Benchmark for AgClO4·H2O (Pbca)

### Volume
| source | value | notes |
|---|---|---|
| r2SCAN+rVV10 | 11.14 Å³/atom | calculated |
| expt. | 11.98 Å³/atom | diffraction |